BaTeF6 (space group Cm)
functional: r2SCAN+rVV10
V/N: 15 Å³ per atom
lab value: BaTeF6 (Fdd2): volume = 16.11 Å³/atom (diffraction)

Sc3Pt8In19 (space group P63/mmc), no spin
functional: r2SCAN meta-GGA
V/N: 22 Å³ per atom

Rb4Hf4Ge3O16 (space group Pba2)
functional: r2SCANh
V/N: 20 Å³ per atom

Ac2BiO2 (space group Cmcm)
functional: r2SCAN+rVV10
V/N: 26 Å³ per atom

SiPN3 (space group P21)
functional: r2SCAN meta-GGA
V/N: 11 Å³ per atom

Ba9Mn7O21 (space group R-3c)
functional: r2SCAN meta-GGA
V/N: 15 Å³ per atom

Au (space group P-3)
functional: r2SCAN meta-GGA
V/N: 18 Å³ per atom
lab value: Au (Fm-3m): volume = 16.88 Å³/atom (293 K, diffraction)

TiTa4MoAs6 (space group P-6m2)
functional: r2SCAN meta-GGA
V/N: 17 Å³ per atom

GeSiB2As4O13 (space group P21)
functional: HSE06 hybrid DFT
V/N: 17 Å³ per atom

Hf2BeC2 (space group R3m)
functional: r2SCAN meta-GGA
V/N: 11 Å³ per atom

Tl2Hg3S4 (space group C2/c)
functional: r2SCAN+rVV10
V/N: 25 Å³ per atom
lab value: volume = 25.07 Å³/atom (293 K, diffraction)

In2GaTe4 (space group R-3m)
functional: optB86b-vdW
V/N: 30 Å³ per atom

ordered Mg2.5Zn0.5Ga (space group I4/mcm)
functional: r2SCAN meta-GGA
V/N: 19 Å³ per atom

TiNiZn2 (space group Fm-3m)
functional: r2SCAN meta-GGA
V/N: 13 Å³ per atom

Ca9Sn3Si4O16I8 (space group P1)
functional: r2SCAN+rVV10
V/N: 21 Å³ per atom

Hf3Pt3Sb4 (space group I-43d)
functional: r2SCAN meta-GGA
V/N: 21 Å³ per atom

NdWN3 (space group Pna21)
functional: r2SCAN meta-GGA
V/N: 13 Å³ per atom

LaLu(BO3)2 (space group P-1)
functional: r2SCAN meta-GGA
V/N: 12 Å³ per atom

Li2LaGaS4 (space group I-42m)
functional: HSE06 hybrid DFT
V/N: 20 Å³ per atom

ordered Na0.125Li0.875Mg0.5Cd0.5Bi (space group Cm)
functional: r2SCAN+rVV10
V/N: 26 Å³ per atom

Ni4ZnAl2Ge (space group I4/mmm)
functional: r2SCAN meta-GGA
V/N: 12 Å³ per atom

(OF3)(PF6) (space group P63)
functional: r2SCAN+rVV10
V/N: 12 Å³ per atom

Ca4(O2)F6 (space group Cmmm)
functional: r2SCAN+rVV10
V/N: 13 Å³ per atom

ZnSb2Se (space group R3m)
functional: HSEsol
V/N: 28 Å³ per atom